First-principles data

| Compound | Space group | Case | experiment | Functional | Remark | Result |
|---|---|---|---|---|---|---|
| MgTiO3 (magnesium titanate) | P4mm | - | MgTiO3 (R-3): band gap 3.7 eV (298 K) | PBE+D3(BJ) | - | computed band gap 2.92 eV |
| MnNiTe2 | R-3m | - | - | DFT (PBEsol) | - | a 3.799 Å; lattice parameter c 18.97 Å; mass per unit volume 7.746 g/cm³; ⟨d_NN⟩ 2.672 Å |
| Co3Al | P-3m1 | - | - | DFT (r2SCAN) | - | average DOS within approximately ±0.4 eV of the Fermi level 0.758 states/eV per atom; maximum site-projected spin moment 2.047 μ_B |
| K2ZrWO6 | P4/mmm | under an applied pressure of 3 GPa | - | DFT (r2SCAN) | - | a 4.013 Å; lattice parameter c 8.129 Å; mass per unit volume 5.697 g/cm³; ⟨d_NN⟩ 2.122 Å; minimum first-shell coordination distance d_min of K 2.805 Å; longest K bond length in the first coordination shell 2.907 Å |
| TaV3O8 | Amm2 | - | - | DFT (r2SCAN) | - | average DOS within approximately ±0.4 eV of the Fermi level 0.296 states/eV per atom; spin polarization ratio near the Fermi energy 99.91 %; maximum site-projected spin moment 1.692 μ_B |
| Al2NP | P3m1 | (0001)-plane biaxial strain: -0.5% | - | DFT-LDA | - | computed band gap 0.00 eV |
| RuSi (ruthenium monosilicide) | P213 | with the lattice vectors of CoSi | - | DFT (PBE) | - | ⟨d_NN⟩ 2.294 Å; avg. NN distance at the Ru site (13 neighbors) 2.534 Å |
| Cs2Al2V2O9 | P-1 | - | - | PBE+U | - | maximum site-projected spin moment 0.000 μ_B |
| SrCaGaTaO6 | I-4 | (001)-plane biaxial strain: +3.6% | - | DFT (PBEsol) | doubtful | harmonic average of the effective mass of holes over crystal directions 1.977 m_e |
| TaSnS3Se | P3m1 | - | - | MACE-MPA-0 (machine-learned potential) | doubtful: it includes the strain energy of another functional's geometry | heat of formation -0.61 eV atom⁻¹ |
| NbCo2 | P63/mmc | - | - | DFT (PBE) | - | average DOS within approximately ±0.4 eV of the Fermi level 1.526 states/eV per atom; spin polarization ratio near the Fermi energy -9.26 %; maximum site-projected spin moment 0.960 μ_B |
| CdZn3Te4 | P-43m | - | - | DFT-LDA | - | bulk modulus B 57 GPa |
| In4AsSb3 | P-4m2 | - | - | revPBE | doubtful: it includes the strain energy of another functional's geometry | heat of formation -0.17 eV atom⁻¹ |
| Si2CGe | R3m | +1.5% axial strain in the [0001] direction | - | GFN1-xTB (tight binding) | - | cell volume per atom 16.7 Å³ per atom |
| TiMoN2O2 | C2/m | under biaxial strain of +1% in the (010) plane, other dimensions fixed | - | DFT (PBEsol) | - | strain energy 2.996 meV atom⁻¹; avg. in-plane stress (+ = tension) 4.146 GPa |
| HfNiSi | F-43m | under an applied pressure of 16 GPa | - | DFT (r2SCAN) | - | lowest optical-branch frequency at the BZ center (negative for an imaginary mode) 277.2 cm-1 |
| alpha-tin monoxide | - | (001)-plane biaxial strain: +0.5% | - | optB88-vdW | - | lowest optical-branch frequency at the BZ center (negative for an imaginary mode) 97.73 cm-1 |
| ordered PbTe0.75Se0.25 | R3m | - | - | PET-OMat-S (machine-learned potential) | - | bulk modulus B 30 GPa |
| cubic perovskite lanthanum scandate | Pm-3m | - | LaScO3 (Pnma): volume 13.31 Å³/atom (diffraction) | LDA+U | - | cell volume per atom 12.7 Å³ per atom |
| epsilon-AuSn2 | - | (001)-plane biaxial strain: -0.75% | unstrained AuSn2 (Pbca): volume 23.72 Å³/atom (diffraction) | PET-MAD-S 1.6 (machine-learned potential) | - | cell volume per atom 25.0 Å³ per atom |
| Sc2Ge2Te5 | P-3m1 | P-3m1 order with 0% unlike pairs | - | rev-vdW-DF2 | - | heat of formation -0.63 eV atom⁻¹ |
| NbV | Pm-3m | - | - | DFT (PBE) | without LO-TO splitting | ω_max(Γ) 233 cm-1 |
| Cu3AgBr4 | P-43m | - | - | DFT-LDA | - | cell volume per atom 22.8 Å³ per atom |
| Pd2NiCd | Pmm2 | - | - | SevenNet-0 (machine-learned potential) | - | cell volume per atom 15.3 Å³ per atom |